Simulation summary

With r2SCAN0, we obtain for monoclinic Cu2SiS3 [Cc] (at 10 GPa) a calculated band gap of 3.48 eV. Experimentally, Cu2SiS3 (Cc) at ambient pressure has a band gap of 2.56 eV (powder). Calculations on CaCoS₂O₈ [C2/m, monoclinic] (+1% uniaxial deformation along [100], cell otherwise fixed) with GW (G0W0 from HSE06) yield a calculated band gap of 7.71 eV. With HSE06, we obtain for Sr2ZrHfO6 [Fm-3m] a calculated band gap of 5.09 eV. Calculations on NbMo₂S₃Se₃ [P3m1, trigonal] (+1% uniaxial deformation along [11̄00]) with r2SCAN+D3(BJ) yield a calculated band gap of 0.00 eV. Calculations on Ba₂NiZn₃Si₂ [P3m1, trigonal] with PBEsol+DMFT yield a calculated band gap of 0.00 eV. With r2SCAN+rVV10, we obtain for YSc₆InN₈ [C2/m, monoclinic] ((001) biaxial strain, ε = +3%) a calculated band gap of 0.78 eV. With WC, we obtain for Zr₄MoGa [P4/mcc, tetragonal] a calculated band gap of 0.00 eV. Calculations on URu₂Si₂ [I4/mmm, tetragonal] with PBEsol+SOC (remark: not the ground state) yield a calculated band gap of 0.00 eV. When it is measured, the band gap is 0 eV (a metal, no gap). Calculations on KAgBa2Sb2 [P-6m2] with mTASK yield a calculated band gap of 0.00 eV. Calculations on Rh₂CoCuAl₄ [R3̄m, rhombohedral] with HSE06 yield a calculated band gap of 0.00 eV. Calculations on Bi2WO6 [C2/m] (-3% uniaxial strain along [010]) with B1WC yield a calculated band gap of 3.10 eV. Calculations on Ba₃NiRu₂Ir₃As₆ [F222, orthorhombic] (+2.4% equibiaxial strain in (100), other strain components zero) with PBEsol yield a calculated band gap of 0.00 eV. Calculations on InSiO₃ [P3̄1m, trigonal] with evGW0@r2SCAN yield a calculated band gap of 4.35 eV. Calculations on NiAu₂Sn₄ [C2/m, monoclinic] with PBEsol+DMFT yield a calculated band gap of 0.00 eV. With r2SCANh, we obtain for Ba₂Bi₂O₅ [P2₁/c, monoclinic] (+1.5% uniaxial deformation along [010]) a calculated band gap of 2.86 eV. Calculations on CuAg₂N [C2/m, monoclinic] with PBEsol yield a calculated band gap of 0.00 eV.